DFT results

Q: What does r2SCAN meta-GGA give for HfNb(PO4)3 (space group #161)?
A: The cell volume per atom is 15 Å^3/atom.

Task: estimate the r2SCAN meta-GGA result for intermetallic MnCu3 (space group #194).
Answer: single-crystal elastic constant C11 209 GPa, single-crystal elastic constant C12 120 GPa, single-crystal elastic constant C13 78.4 GPa, single-crystal elastic constant C33 255 GPa and single-crystal elastic constant C44 41.3 GPa

Q: What does r2SCAN+rVV10 give for Tl3Ho2ScSe6 (thallium holmium scandium selenide) (space group #12)?
A: The formation enthalpy is -1.6 eV atom⁻¹.

Q: What does r2SCAN meta-GGA give for intermetallic La2Zn3 (space group #63)?
A: The single-crystal elastic constant C11 is 48.1 GPa, the single-crystal elastic constant C12 is 31.5 GPa, the single-crystal elastic constant C13 is 30.5 GPa, the single-crystal elastic constant C22 is 84.6 GPa, the single-crystal elastic constant C23 is 34.3 GPa and the single-crystal elastic constant C33 is 96.9 GPa.

Q: What does r2SCAN meta-GGA give for SrZnF5 (space group C2/c)?
A: The minimum zinc–fluorine bond distance d_min is 1.83 angstrom and the minimum strontium–fluorine bond distance d_min is 2.40 angstrom.

Task: estimate the r2SCAN meta-GGA result for intermetallic La2CuIn (space group #123).
Answer: mean Bader basin volume V_Bader of La 25.2 Å3, mean Bader basin volume V_Bader of Cu 25.0 Å3 and mean Bader basin volume V_Bader of In 34.5 Å3

Task: estimate the r2SCAN+rVV10 result for La4As2Cl3 (space group #164).
Answer: La-5d N(E_F) per eV per La atom 0.80, La-4f N(E_F) per eV per La atom 0.15, As-4s N(E_F) per eV per As atom 0.001, As-4p N(E_F) per eV per As atom 0.059 and Cl-3p N(E_F) per eV per Cl atom 0.046

Q: What does GW (G₀W₀@r2SCAN) give for orthorhombic Ba2In2O5?
A: The calculated minimum vertical gap between the valence and conduction bands is 2.57 eV, the spectral weight of the quasiparticle peak at the VBM is 0.77, the quasi-particle pole strength at the conduction band bottom is 0.83, the calculated energy gap including spin-orbit interaction is 2.57 eV and the calculated minimum vertical band gap in the presence of SOC is 2.57 eV.
Experimentally, Ba2In2O5 (Ima2) has an optical gap of 2.94 eV (at an unstated temperature, by diffuse reflectance spectroscopy, on a polycrystal).